DFT results

When K2Se3 (space group Cmc21) is calculated with DD-r2SCANH with spin-orbit coupling, the calculated band-gap energy is 1.97 eV. We ran GGA-PBE on USiSe (space group I4/mmm) and found that its theoretical density is 9.18 g/cm³, its E_compound − E_competing phases is 47 meV per atom, its cohesive energy (E_coh) is 5.26 eV/atom and its DOS at the Fermi level is 0.76 per eV per atom. In experiments on USiSe (tetragonal, P4/nmm), the density is 8.98 g/cm³ (X-ray density). We ran r2SCAN+rVV10 on PbPt2La2 (space group P4/mbm) and found that its modulus of rigidity (G) is 35 GPa and its modulus of elasticity in tension is 94 GPa. When SF7B (space group R3m) is calculated with PBE+D3, the V/N is 15.3 Å3/atom. In experiments on SF7B (Pnma), the volume is 13.77 Å³/atom (diffraction). We ran r2SCAN+D4 on SiNBr (space group Pca21) and found that its calculated band-gap energy is 5.03 eV. When HfAsO4Cl (space group P4/nmm) is calculated with HSE, the calculated minimum vertical gap between the valence and conduction bands is 6.13 eV. We ran the Hubbard-I limit (on PBEsol, with multiplets scaled to measurement) on YbOBr (space group Pmmn) and found that its valence state of the f-block ion (Hubbard-I limit) is 3 and its valence-band-to-f charge-transfer energy in the Hubbard-I approximation is 3.7 eV. We ran r²SCAN on La2Sr7O10 (space group R-3m) and found that its theoretical density is 5.33 g/cm³, its E_compound − E_competing phases is 26 meV per atom and its cohesive energy (E_coh) is 5.71 eV/atom. We ran r²SCAN on PtNiSr2O6 (space group C2/m) and found that its V/N is 12.1 Å3/atom. When AuRb (space group Pm-3m) is calculated with r2SCAN+rVV10, the net spin moment is 0.00 Bohr magnetons per atom. When SnMn2S4 (space group Cmmm) is calculated with r2SCAN+rVV10, the largest atom-resolved magnetic moment is 4.30 μB, the spontaneous magnetization is 0.00 T and the ferromagnetic stabilization energy relative to the lowest competing magnetic order is -101 meV per magnetic atom. When TlInI2 (space group Amm2) is calculated with optB86b-vdW, the V/N is 37.7 Å3/atom. We ran r2SCAN+rVV10 on TlSO2Br (space group Pmmn) and found that its net spin moment is 0.00 Bohr magnetons per atom. We ran GGA-PBE on Cu3O4 (space group Pm-3n) and found that its calculated band-gap energy is 0.00 eV. When ZnLaGe2 (space group Cmcm) is calculated with r²SCAN, the formation enthalpy is -0.60 eV/atom. We ran HSE on K2As (space group P42/mnm) and found that its calculated minimum vertical gap between the valence and conduction bands is 1.05 eV, its theoretical density is 2.23 g/cm³ and its E_compound − E_competing phases is 122 meV per atom. We ran r2SCAN+rVV10 on USbSe (space group P4/nmm) and found that its formation enthalpy is -1.19 eV/atom. When Al5Ni15Ce4 (space group P2/m) is calculated with r²SCAN, the V/N is 14.3 Å3/atom. When YBiTe3 (space group R-3m) is calculated with r2SCAN+rVV10, the net spin moment is 0.00 Bohr magnetons per atom. When YRbO2 (space group R-3m) is calculated with derived from the RPA on the volume (on PBEsol's orbitals), the RPA mass density is 5.07 g/cm³. We ran GGA-PBE on Cr3W3B2C (space group P-62m) and found that its theoretical density is 12.85 g/cm³, its cohesive energy (E_coh) is 6.68 eV/atom and its DOS at the Fermi level is 0.25 per eV per atom. We ran r²SCAN on AlHF2 (space group Ima2) and found that its theoretical density is 2.56 g/cm³, its E_compound − E_competing phases is 40 meV per atom and its cohesive energy (E_coh) is 4.48 eV/atom. We ran HSE on In2BaSe4 (space group I422) and found that its calculated minimum vertical gap between the valence and conduction bands is 2.86 eV. In the lab, In2BaSe4 (Fddd) shows a band gap of 2.62 eV (single crystal, 11 K, optical energy gap). When tetragonal YOCl (space group P4/nmm) is calculated with the RPA on the volume (on PBE's orbitals), the V_RPA is 16.54 Å3/atom. In experiments on YOCl (P4/nmm), the volume is 16.75 Å³/atom (diffraction). When CuLiBr2 (space group R-3m) is calculated with HSE06+D3, the formation enthalpy is -0.95 eV/atom. We ran r2SCAN+rVV10 on CeSr3S7 (space group Imm2) and found that its theoretical density is 3.79 g/cm³, its E_compound − E_competing phases is 4 meV per atom and its cohesive energy (E_coh) is 4.81 eV/atom. When ReKO2F4 (space group P-421m) is calculated with r2SCAN+rVV10, the calculated band-gap energy is 3.82 eV. When Mn3Ca4O7 (space group R3) is calculated with r2SCAN+U, the largest atom-resolved magnetic moment is 4.28 μB, the spontaneous magnetization is 0.00 T and the ferromagnetic stabilization energy relative to the lowest competing magnetic order is -13.4 meV per magnetic atom. We ran HSE06 with spin-orbit coupling on Sn2TlCsSe6 (space group P1) and found that its HSE06+SOC band gap is 1.97 eV, its spin splitting at the top of the valence band with the HSE06 hybrid functional is 15 meV, its HSE06 valence-band-edge Rashba constant is 0.27 eV Å, its proportion of spin along one axis at the top of the valence band (HSE06 functional) is 83 %, its overall weight of one spin axis in the VB-edge spin texture with the HSE06 hybrid functional is 74 % and its HSE06 spin splitting at the conduction band minimum is 0.000 meV. When Fe2NaF6 (space group P42nm) is calculated with r2SCAN+U, the V/N is 12.4 Å3/atom. We ran r2SCAN+rVV10 on Mn5Cd8I26 (space group P-1) (remark: the magnetic order is undecided) and found that its net spin moment is 0.13 Bohr magnetons per atom. We ran r2SCANh on GaLi3P2 (space group Cmce) and found that its net spin moment is 0.00 Bohr magnetons per atom.